Simulation summary

With GLLB-SC, we obtain for AgC₄N₃ [#46] ((010)-plane biaxial strain: +0.8%) a calculated minimum direct band gap of 5.376 eV.

With r2SCAN, we obtain for MgTa2O6 [P42/mnm] a calculated minimum direct band gap of 3.437 eV. Experimentally, it has an optical gap of 4.28 eV (at an unstated temperature, from the absorption edge in transmission, on a single crystal).

With HSE06, we obtain for Ba2TiOS3 [Immm] (on the lattice of Ba2HfOS3) a calculated minimum direct band gap of 1.794 eV.

With r2SCAN+D3(BJ), we obtain for C₁₃H₁₀N₄O₅ [#5] ((010)-plane biaxial strain: +3%) a calculated minimum direct band gap of 2.171 eV.

With r2SCAN, we obtain for RbKNaAs [P63mc] (on the lattice of RbKNaSb) a calculated minimum direct band gap of 0.309 eV.

With r2SCAN50, we obtain for InS [Pnnm] (+1.5% uniaxial strain along [001]) a calculated minimum direct band gap of 4.861 eV. Experimentally, unstrained InS (Pnnm) has a smallest direct gap of 2.44 eV (single crystal, 300 K, optical measurements).

Calculations on UCdBa₂O₆ [#225] with r2SCAN yield a calculated minimum direct band gap of 2.045 eV.

With GW (G0W0@HSE06), we obtain for ZnPb₃SSe₃ [#38] a calculated minimum direct band gap of 1.106 eV.

Calculations on Ir₂Cd₂RbKCl₁₂ [#5] (+2% axial strain along [100] at fixed cross-section) with WC yield a calculated minimum direct band gap of 2.151 eV.

With r2SCAN, we obtain for Na₂CaSe₂ [#164] a calculated minimum direct band gap of 3.068 eV.

Calculations on Ag₂CaBaAs₂ [#164] (-1.5% strain applied along the [11-20] axis) with GW (G0W0@HSE06) yield a calculated minimum direct band gap of 0.460 eV.

With HSE06, we obtain for Li2TlAsS4 [I-42m] a calculated minimum direct band gap of 2.488 eV and a median optical transition energy E_med of 6.777 eV.